- In3GaP3As [Cm], on the lattice of In3GaP3Sb: r²SCAN average nearest-neighbor distance ⟨d$_{NN}$⟩ 2.526 angstrom, mean bond length between the As site and its 4 nearest neighbours 2.642 angstrom
- Al$_3$GaP$_4$ [#156]: r2SCAN+D3(BJ) mean electronic dielectric constant ε$_∞$ 7.864, long-wavelength index of refraction (isotropic average) 2.804, birefringence (n$_e$ − n$_o$) 0.045
- As$_3$Ga$_4$P [#156]: GGA-PBEsol (remark: without LO-TO splitting) highest-frequency Γ mode without LO–TO splitting 356 1/cm
- Al$_4$Cu$_2$Ir [#65]: OFR2 formation energy per atom -0.50 eV per atom
- AgIn$_3$Sb$_2$Te$_2$ [#115]: r2SCAN+SOC (remark: doubtful: it includes the strain energy of another functional's geometry) formation energy per atom -0.30 eV per atom
- F$_6$SnSr [#148]: r²SCAN (remark: without LO-TO splitting) highest-frequency Γ mode without LO–TO splitting 612 1/cm
- SZr [#129]: PET-OMat-S (machine-learned potential) average volume per atom 18.1 Å³ per atom; vs expt.: volume 19.88 Å³/atom (diffraction)
- AlAs$_7$Ga$_3$In$_3$ [#160], constrained to the In$_3$Ga$_3$AlSb$_7$ lattice: DFT-LDA calculated energy gap 0.00 eV
- CdF$_6$SrZn [#149]: SOGGA reciprocal of the direction-averaged inverse hole effective mass 4.404 mₑ, Hill shear modulus 21.82 GPa, VRH-averaged elastic modulus E 59.07 GPa, highest Γ-point phonon frequency of the simulation cell 422.8 1/cm, alloy formation enthalpy from the P-31m parent compounds SrZn$_2$F$_6$ and SrCd$_2$F$_6$ 5.969 meV atom⁻¹, Voigt-Reuss-Hill Poisson ratio ν$_{VRH}$ 0.354
- At$_2$Cs$_2$K$_2$O [#139]: r²SCAN average volume per atom 42.4 Å³ per atom
- RhTeY [#216], -2.4% isotropic strain within the (111) plane: GGA-PBEsol calculated energy gap 0.38 eV
- SrLaAg2Ge2 [P-3m1]: r2SCAN+SOC average volume per atom 25.0 Å³ per atom